{"compound": "zinc-blende ZnSe", "space_group": "F-43m", "method": "PET-OMat-S (machine-learned potential)", "mean atomic volume [Å^3/atom]": 23.6, "experiment": "volume = 22.76 Å³/atom (diffraction)"}